PBEsol gives trigonal LiLaSTe in P3m1, #156 a wavenumber of the lowest-lying optical phonon at the Brillouin zone centre (negative if imaginary) of 87.09 cm-1, an average ε∞ of 6.215, a long-wavelength refractive index n∞ averaged over polarisation directions of 2.493 and an extraordinary minus ordinary refractive index of -0.400.

r2SCAN predicts that monoclinic CGe2Pb3Si2 in Cm, #8 has a density of states within about 0.4 eV of the Fermi energy of 0.123 states/eV per atom, a highest Γ-point phonon frequency of the simulation cell of 676.5 cm-1 and a mixing enthalpy with respect to I-42m CGe2Si5 and I-42m CGe2Pb5 of 131.8 meV/atom.

MACE-MPA-0 (machine-learned potential) predicts that Nb2AsP in R3m has an average volume per atom of 16.4 Å³/atom.

HSE06 predicts that monoclinic Ba2AuIn3 in Cm, #8 (at a pressure of 8 GPa) has a calculated band gap Eg of 0.00 eV.

PET-OMAD-S+D3(BJ) (machine-learned potential) predicts that triclinic ordered Mg0.5Hg0.5PbAs1.5P0.5 in P1, #1 has a wavenumber of the lowest-lying optical phonon at the Brillouin zone centre (negative if imaginary) of 25.83 cm-1.

r2SCAN predicts that K2RbPS4 in I-42m has a calculated band gap Eg of 3.03 eV.

PET-MAD-S 1.6 (machine-learned potential) gives rhombohedral ordered Mg0.4Cd0.6S0.2Se0.8 in R3m, #160 an E_f of -1.07 eV atom⁻¹.

r2SCAN predicts that tetragonal NiPt5Fe2 in I4/mmm, #139 (-3.6% equibiaxial strain in (001)) has an εzz (z normal to the (001) plane) of 4.177 %.

HSE06+BSE predicts that tetragonal MgS in P42/mnm, #136 (-1% equibiaxial strain in (110)) has a refractive index n at 589 nm with electron-hole interaction of 2.230. When unstrained MgS (halite structure, Fm-3m) is measured, the refractive index is 2.27 (at 589 nm).

HSE06 gives NaSnAs in R3m a calculated band gap Eg of 0.81 eV. Experiment gives NaSnAs (P63mc) a band gap of 0.65 eV (powder, diffuse reflectance).

HLE16 predicts that zinc-blende ZnSe in F-43m (at 1 GPa) has a calculated smallest valence-to-conduction band gap at the same k-point of 2.689 eV. Experiment gives ZnSe (F-43m) at ambient pressure a band gap of 2.7 eV (bulk).

EAM (force field) predicts that tetragonal Ti4FeNi in P4/mmm, #123 has a Hill shear modulus of 36.69 GPa, an E_VRH of 100.0 GPa, a C11 of 141.9 GPa, a C12 of 114.1 GPa, a C13 of 116.6 GPa and a C33 of 124.4 GPa.

r2SCAN gives tetragonal ordered Ge0.5Si0.5C in P-4m2, #115 (+3% biaxial strain parallel to (001), zero out-of-plane strain) a strain energy of 29.05 meV/atom and an avg. in-plane stress (+ = tension) of 13.29 GPa.

rMGGAC gives monoclinic ordered AlP0.4Sb0.2As0.4 in C2, #5 (remark: doubtful) an average electron effective mass of 0.33 m₀.

PBEsol predicts that hexagonal BaNi2Cu3 in P6/mmm, #191 has a resistivity–mean free path product in the basal plane of 15.00 10⁻¹⁶ Ω m², a product of resistivity and electron mean free path along the c direction of 15.50 10⁻¹⁶ Ω m², a ν (Hill average) of 0.315, a vL (polycrystal) of 4.445 km s⁻¹, a transverse sound velocity vt of the polycrystalline aggregate of 2.308 km s⁻¹ and a Debye temperature ΘD from the average sound velocity of 310.8 K.

PET-OMat-S (machine-learned potential) gives rhombohedral ordered Ga0.75Al0.25N in R3m, #160 (-1.6% uniaxial strain parallel to [11-20]) a wavenumber of the lowest-lying optical phonon at the Brillouin zone centre (negative if imaginary) of 104.0 cm-1.

PBEsol gives tetragonal CsRbTe in P42/mmc, #131 an average electron effective mass of 0.31 m₀.

SevenNet-0+D3(BJ) (machine-learned potential) gives monoclinic ordered In0.5Ga0.5Se0.75Te0.25 in Cm, #8 (+2% equibiaxial strain in (100)) a wavenumber of the lowest-lying optical phonon at the Brillouin zone centre (negative if imaginary) of 21.80 cm-1.

HSE06 gives ZrTaNb in I4mm an average volume per atom of 19.8 Å³/atom.

HSE06 predicts that monoclinic ordered Hg0.25Zn0.5Cd0.25S0.25Se0.75 in Cm, #8 (+1.5% biaxial strain parallel to (001), zero out-of-plane strain) has a nearest-neighbor distance averaged over all atoms of 2.498 Å, a shortest Zn–neighbor distance in the first coordination shell of 2.437 Å and a distance from zinc to the furthest atom in its first coordination sphere of 2.510 Å.

LDA gives trigonal MgCd2S3 in P-3m1, #164 a calculated smallest valence-to-conduction band gap at the same k-point of 1.207 eV.

PBEsol predicts that monoclinic Rb3At2IBr3Cl3 in Cm, #8 has an average electron effective mass of 0.74 m₀.

r2SCAN-L predicts that tetragonal PtNiCoAl3 in P4mm, #99 has an E_f of -0.70 eV atom⁻¹.

PBEsol predicts that rhombohedral ordered Sc0.5In0.25Ga0.25N in R3m, #160 (+2.4% uniaxial strain parallel to [0001]) has a unit cell dimension a of 3.149 Å, a lattice parameter c of 31.36 Å, a mass density of 6.115 g/cc, a nearest-neighbor distance averaged over all atoms of 2.218 Å, a shortest N–neighbor distance in the first coordination shell of 2.175 Å and a distance from nitrogen to the furthest atom in its first coordination sphere of 2.319 Å.